orthorhombic Sc6InAlN8 in Pmmm, -1.5% axial strain in the [100] direction; DFT (PBE); hole mass (harmonic mean over directions) 0.327 m_e; energy relative to the unstrained cell 3.062 meV/atom; uniaxial stress, positive in tension -5.656 GPa
trigonal In6As3SbP2 in P31m; DFT (r2SCAN); calculated band gap 0.4 eV
monoclinic ordered InBr0.5I0.5 in Cm; DFT-LDA; mean electron mass 0.16 m_e
rhombohedral Ga3AlP3As in R3m, (0001) plane strained biaxially by +1%; DFT (PBEsol); lattice constant a 3.926 Å; lattice constant c 37.94 Å; density 3.974 g/cm³; mean distance to the nearest neighbour 2.372 Å; shortest distance from As to its first shell of neighbours 2.424 Å; longest distance from As to its first shell of neighbours 2.449 Å
demicheleite-(Cl) (bismuth sulfochloride) in Pnma, -4.5% axial strain along [010] at fixed cross-section; DFT-LDA (remark: doubtful); mean electron mass 1.06 m_e
monoclinic MgZnW2O8 in P2, (001) plane strained biaxially by +2%; DFT (r2SCAN); hole mass (harmonic mean over directions) 2.478 m_e
monoclinic Cu3GeO4 in Cm; rVV10; net moment 0.1 μB/atom
trigonal ordered In0.5Al0.5Bi in P3m1, same cell size and shape as InGaBi2; hybrid DFT (HSE06); calculated band gap 0.0 eV
trigonal InGaAlSb3 in P3m1, (0001) plane strained biaxially by -2.4%; DFT (PBEsol); volume 30 Å³/atom
trigonal WMoSTe3 in P3m1; rev-vdW-DF2 (remark: doubtful); mean electron mass 0.59 m_e
monoclinic MnFe3 in P2/m, +3.38% shear deformation between [001] and [010]; AM05; density of states within about 0.2 eV of the Fermi level 1.077 states/eV per atom; mean Fermi velocity 2.490 10⁵ m/s; spin polarisation near the Fermi level 43.65 %; largest spin moment on one atom 2.174 μB
rhombohedral Nd2Li3Ag in R-3m, +3% axial strain in the [0001] direction; DFT (PBEsol) (remark: doubtful: the cells may be in different spin or electronic states, so their differences needn't come from the stated change); density of states within about 0.2 eV of the Fermi level 2.676 states/eV per atom; spin polarisation near the Fermi level 73.60 %; largest spin moment on one atom 3.414 μB; energy relative to the unstrained cell 0.092 meV/atom
monoclinic Mg3Hg3S4Se2 in Cm; WC; volume 20 Å³/atom
cubic lead fluoride, +4.5% shear deformation between [110] and [001]; DFT (PBE); mean distance to the nearest neighbour 2.565 Å; shortest distance from F to its first shell of neighbours 2.565 Å; longest distance from F to its first shell of neighbours 2.636 Å
Mo in Fm-3m; DFT (PBEsol) (remark: doubtful: the cell is unstable against strain in DFT); elastic constant C11 129.6 GPa; elastic constant C12 324.5 GPa; elastic constant C44 1.76 GPa
cubic Ba2OsAlO6 in Fm-3m; hybrid DFT (HSE06) (remark: not the ground state); largest spin moment on one atom 2.084 μB
calcite-type aluminum orthoborate; HSE06@PBE; calculated smallest direct gap 8.027 eV
monoclinic HfNbVSi6 in P2; SevenNet-l3i5 (machine-learned potential); lowest optical phonon at the zone centre (negative if imaginary) 93.78 cm⁻¹
tetragonal MnCuCd2 in P4/mmm, (001) plane strained biaxially by -1.2%; DFT (PBE) (remark: doubtful); energy relative to the unstrained cell 0.567 meV/atom
β′-AgZn in Pm-3m; DFT (r2SCAN); volume 16 Å³/atom; vs experiment: volume 15.72 Å³/atom (diffraction)
rhombohedral MoReS2Se2 in R3m; PBE+D3(BJ); volume 18 Å³/atom
tetragonal LiBeAs in P4/nmm, -2% axial strain in the [100] direction; DFT (PBE); hole mass (harmonic mean over directions) 0.285 m_e
orthorhombic ZrMo7Si8 in Pmmm; DFT (PBEsol); density 7.071 g/cm³; mean distance to the nearest neighbour 2.515 Å; lattice constant a 4.546 Å; lattice constant b 6.554 Å; lattice constant c 7.784 Å; mean distance from the Mo site to its 12 nearest neighbours 2.774 Å
hexagonal Sn3ReS8 in P-6m2; WC (remark: doubtful: it includes the strain energy of another functional's geometry); energy of formation -0.2 eV/atom
GaAlBN3 in Cm, at 8 GPa; r²SCAN+D3(BJ); longest distance from N to its first shell of neighbours 1.832 Å; change in volume -3.825 %
Cd2SO4 in P2/c; SevenNet-l3i5 (machine-learned potential) (remark: doubtful: it relaxed to a cell whose proportions differ from the given one's by over 8%); lowest optical phonon at the zone centre (negative if imaginary) 25.97 cm⁻¹
monoclinic ordered Sn0.5Si0.5O2 in C2, (100) plane strained biaxially by +3%; vdW-DF-cx (remark: doubtful); hole mass (harmonic mean over directions) 1.713 m_e
cubic Mg3As2 (magnesium arsenide) in Pn-3m, +2.4% (001) biaxial strain, out-of-plane dimension fixed; SCAN; energy relative to the unstrained cell 10.30 meV/atom; mean in-plane stress, positive in tension 2.900 GPa
In2Ga3AlP6 in Cm, at 3 GPa; DFT (r2SCAN); lattice constant a 19.40 Å; lattice constant b 3.597 Å; lattice constant c 6.936 Å; density 4.598 g/cm³; mean distance to the nearest neighbour 2.386 Å; shortest distance from Al to its first shell of neighbours 2.372 Å
4H-silicon carbide in P63mc, input structure: variant 2 in space group P63mc; non-SCC DFTB (tight binding); energy relative to the P63mc (form 1) structure 2.67 meV/atom
Fe2Co5Pt3 in P3m1; DFT (r2SCAN); net moment 1.6 μB/atom
M'-lutetium tantalate in P2/c, +2% axial strain along [010] at fixed cross-section; DFT (PBEsol); hole mass (harmonic mean over directions) 1.806 m_e; energy relative to the unstrained cell 1.688 meV/atom; uniaxial stress, positive in tension 2.549 GPa